compound & symmetry & case & measured & functional & calculated min. direct gap [eV] \\
\hline
ordered CdS$_{0.5}$Se$_{0.5}$ & P-4m2 & +1.5% biaxial strain in the (001) plane & - & PBE0@PBE & 2.297 \\
ordered Mg$_{0.5}$Zn$_{0.5}$O & P-4m2 & -1.6% biaxial strain in the (110) plane & Mg0.5Zn0.5O (alloy, P63mc): band gap 4.5 eV (film) & PBE & 1.938 \\
Hf1 Pt1 S2 Se2 & P2/m & - & - & GW (G0W0@PBE) & 1.316 \\
S3 Sb1 Tl3 & R3m & +6.75% shear strain between [0001] and [1-100] & - & PBEsol & 1.059 \\
ordered AlSe$_{0.75}$S$_{0.25}$ & P3m1 & - & - & r²SCAN+D4 & 2.714 \\
CsInS2 & I4/mcm & - & - & GW (G0W0@PBEsol) & 3.439 \\
wurtzite CdTe & P63mc & - & CdTe (P63mc): band gap 1.47 eV (film, UV-Vis absorption) & PBE & 0.893 \\
Br6 Cd1 Cs2 Pb1 & P4/mmm & +3% biaxial strain in the (100) plane, other dimensions held & - & HSE06@PBE & 2.722 \\